Simulation summary

At the DFT (r2SCAN) level, InCuHf [P6_3mc] shows a calculated band gap of 0.00 eV.

According to DFT (r2SCAN), InAuNb2 [I4/mmm] has a calculated band gap of 0.00 eV.

According to hybrid DFT (HSE06), CdBe2BaH8 [P-3m1] has a calculated band gap of 4.58 eV.

According to hybrid DFT (HSE06), CuAgK2Cl4 [Imma] has a calculated band gap of 3.84 eV.

According to hybrid DFT (HSE06), Cs2CrCl4F2 [C2/m] has a calculated band gap of 1.87 eV.

According to hybrid DFT (HSE06), glaserite-type Na2BaMgP2O8 [P-3m1] has a calculated band gap of 6.88 eV.

According to hybrid DFT (HSE06), CuYCaS3 [Pnma] has a calculated band gap of 1.94 eV.

At the DFT (r2SCAN) level, Mn4GeSe8 [F-43m] shows a calculated band gap of 0.00 eV.

At the DFT (r2SCAN) level, Heusler SnPt2Sc shows a calculated band gap of 0.00 eV.

According to hybrid DFT (HSE06), MgMnSi2O6 [C2/c] has a calculated band gap of 4.53 eV.

At the hybrid DFT (HSE06) level, ZnHgTe2 [Pmc2_1] shows a calculated band gap of 1.00 eV.

At the hybrid DFT (HSE06) level, NaClF4 [I-4m2] shows a calculated band gap of 5.59 eV.

According to DFT (r2SCAN), Pt2Pd2Ca2P3 [I-4m2] has a calculated band gap of 0.00 eV.

At the hybrid DFT (HSE06) level, Eu4Mg3H14 [P-62m] shows a calculated band gap of 2.20 eV.

According to DFT (r2SCAN), LiYAuGa [F-43m] has a calculated band gap of 0.36 eV.

At the hybrid DFT (HSE06) level, SrTmCuSe3 [Cmcm] (remark: 4f levels left out) shows a calculated band gap of 1.93 eV. Measurements on it find a smallest direct gap of 2.33 eV (powder, optical absorption).